At the WC level, Li<sub>2</sub>MnV<sub>3</sub>O<sub>8</sub> in #160 shows a theoretical electronic band gap of 0.27 eV. According to revTPSS, huntite-type LaFe<sub>3</sub>B<sub>4</sub>O<sub>12</sub> (remark: not the ground state) has a theoretical electronic band gap of 0.84 eV. At the PBEsol level, RuPdZnPb in #99 shows a theoretical electronic band gap of 0.00 eV. According to LDA, In2AlAs3 in I-4m2 (remark: doubtful: the gap is so narrow that the bands may be crossed or inverted) has a theoretical electronic band gap of 0.14 eV. At the revPBE level, RbLaTa<sub>2</sub>O<sub>7</sub> in #123 ((110) biaxial strain, ε = +1%) shows a theoretical electronic band gap of 2.29 eV. In the lab, unstrained RbLaTa2O7 (P4/mmm) shows a band gap of 3.88 eV (powder, diffuse reflectance). At the PBE level, a two-dimensional crystal of Sc<sub>2</sub>BiSbSe<sub>4</sub>Te<sub>2</sub> (+2% equibiaxial in-plane strain) shows a theoretical electronic band gap of 1.16 eV. At the RPBE level, Sc<sub>2</sub>Al<sub>3</sub>BN<sub>6</sub> in #156 shows a theoretical electronic band gap of 2.28 eV. According to PBEsol, Hf2ZrTiO8 in I-4 (-2.4% biaxial strain in the (100) plane) has a theoretical electronic band gap of 3.37 eV. According to PBE, ZrGeSiO<sub>6</sub> in #3 (10 GPa) has a theoretical electronic band gap of 4.69 eV. According to HSE06@PBE, α-cristobalite SiO2 in P41212 (-2% uniaxial strain along [110]) has a theoretical electronic band gap of 7.37 eV. In experiments on unstrained SiO2 (quartz, P3121), the band gap is 9.0 eV (approximate). At the r²SCAN level, YScAlN<sub>3</sub> in #156 (-1.2% strain applied along the [1-100] axis) shows a theoretical electronic band gap of 0.67 eV. According to GW (G0W0@PBE), GeSi<sub>2</sub> in #44 has a theoretical electronic band gap of 0.99 eV. At the PBE level, SbTaC2 in P63mc shows a theoretical electronic band gap of 0.00 eV. According to PBE, KCrSe<sub>2</sub> in #166 ((0001) biaxial strain, ε = +0.5%) has a theoretical electronic band gap of 0.92 eV. At the HSEsol level, SnPdTe<sub>2</sub>S<sub>2</sub> in #10 shows a theoretical electronic band gap of 0.00 eV. At the PBE level, W<sub>2</sub>MoC<sub>2</sub>Si in #38 (shear strain of +2.25% between the [001] and [010] directions) shows a theoretical electronic band gap of 0.00 eV. According to LDA, rhombohedral LiNbO<sub>3</sub> in #161 has a theoretical electronic band gap of 3.45 eV. As measured, it has an optical gap of 3.94 eV (ferroelectric, congruent, UV-VIS absorption). At the PBEsol level, CsGeBrI2 in P4/mmm shows a theoretical electronic band gap of 0.24 eV. According to optB88-vdW, SiSn in #186 (remark: doubtful: the gap is so narrow that the bands may be crossed or inverted) has a theoretical electronic band gap of 0.08 eV. At the PBEsol level, Cu<sub>2</sub>KSe<sub>2</sub> in #139 shows a theoretical electronic band gap of 0.00 eV. According to B3LYP, wurtzite ZnO ((0001) biaxial strain, ε = -1.5%) has a theoretical electronic band gap of 2.89 eV. In experiments on unstrained ZnO (P63mc), the band gap is 3.25 eV. At the HSE06@PBE level, CaCdAsI in #25 (+3% strain applied along the [001] axis) shows a theoretical electronic band gap of 1.62 eV. According to r2SCAN+D4, MgAg<sub>2</sub> in #63 (12 GPa) has a theoretical electronic band gap of 0.00 eV. According to HSE06@PBE, BaSrHf₂O₆ in #123 (+3% biaxial strain in the (110) plane, other dimensions held) has a theoretical electronic band gap of 5.16 eV. At the HSE06 level, rhombohedral B<sub>4</sub>C in #166 shows a theoretical electronic band gap of 2.55 eV. In experiments on it, the band gap is 2.09 eV (boron carbide, exact stoichiometry not stated; later revised value). According to TPSS, InN in P63/mmc has a theoretical electronic band gap of 0.00 eV. In the lab, InN (phase not stated) shows a band gap of 0.7 eV (approximate, revised value). At the LDA level, Hf<sub>5</sub>NbN<sub>6</sub> in #12 ((001) biaxial strain, ε = -0.75%) shows a theoretical electronic band gap of 0.00 eV. According to revTPSS, Hg<sub>3</sub>Zn<sub>2</sub>S<sub>3</sub>Se<sub>2</sub> in #160 has a theoretical electronic band gap of 0.21 eV. According to PBE, NaCsNbSe2 in P3m1 has a theoretical electronic band gap of 0.00 eV. At the GW (G0W0@PBE) level, TlPbI<sub>3</sub> in #221 (6 GPa) shows a theoretical electronic band gap of 1.08 eV. Measurements on TlPbI3 (perovskite-like) at ambient pressure find a band gap of 2.3 eV. According to PBE0@PBE, Sn<sub>2</sub>Se<sub>3</sub>S in #8 has a theoretical electronic band gap of 1.79 eV. According to HSE06@PBE, WMoS2Se2 in P-6m2 has a theoretical electronic band gap of 1.01 eV. Measurements on WMoS2Se2 (alloy, P63/mmc) find an optical gap of 1.74 eV (nanostructure, UV-Vis absorbance).